DFT results

Crystal	Symmetry	Case	Method	Result	experimental value
CaCu₄Al	No. 65	wavelength: 800, thickness: 10	GGA-PBEsol	least plasma energy over polarisations 5.62 eV; ratio of the second-greatest to the greatest of the three principal plasma energies 0.91; reflectance at 800 nm 86 %; plasmonic quality −ε1/ε2 at 800 nm 2.23; lightness L* 86; redness a* 2	-
ScSn₅	No. 63	-	GGA-PBEsol	volume 25.3 Å³ per atom	-
CsInSCl₂	No. 62	-	r²SCAN+rVV10	density 3.78 g/cm³; energy above competing phases 42 meV/atom; cohesive energy 3.42 eV/atom	-
BeB2O4	R-3	-	r²SCAN	formation energy -2.71 eV per atom	-
RbRu₂P₂	No. 139	-	r²SCAN	resistivity at 300 K of a square wire 8 nm wide in r2SCAN 30.3 μΩ cm	-
BaAlSi3	I4mm	-	r²SCAN	magnetic moment 0.00 μB per atom	-
K₂TaSbO₆	No. 74	temperature: 300, grain: 20	r²SCAN	lattice thermal conductivity in its best direction at 300 K by the Boltzmann equation in r2SCAN 5.07 W/(m K); mean lattice thermal conductivity with one isotope of each element at 300 K by the Boltzmann equation in r2SCAN 4.50 W/(m K); share of the heat-carrying phonons' scattering that is by four-phonon collisions at 300 K by the Boltzmann equation in r2SCAN 14 %; free path beyond which half of the heat is carried at 300 K by the Boltzmann equation in r2SCAN 16.7 nm	-
CIPS (CuInP2S6)	Cc	-	HSE	theoretical least direct gap 2.69 eV	-
LaAgTi₂O₆	No. 146	-	r²SCAN	formation energy -2.98 eV per atom	-
Tl₂BeCl₄	No. 62	-	r²SCAN+rVV10	static dielectric constant 15.9	-
NaAlBr4	I41/a	-	r²SCAN+rVV10	volume 29.3 Å³ per atom	-
K₂Pb₂Se₃	No. 146	-	PBEsol, on the structure from r²SCAN, of the electrons alone, at long wavelengths	refractive index in PBEsol 2.746; birefringence in PBEsol 0.082	-
AgIn2Se3I	P1	-	r²SCAN+rVV10	electron effective mass 0.19 electron masses	-
LaCuSe₂	No. 14	-	r²SCAN	formation energy -1.54 eV per atom	-
cuprous tetrachloroaluminate	No. 112	-	optB86b-vdW	volume 23.6 Å³ per atom	CuAlCl4 (Pna21): volume = 25.06 Å³/atom (293 K, diffraction)
Be(OH)F	No. 33	-	HSE	theoretical least direct gap 9.08 eV	-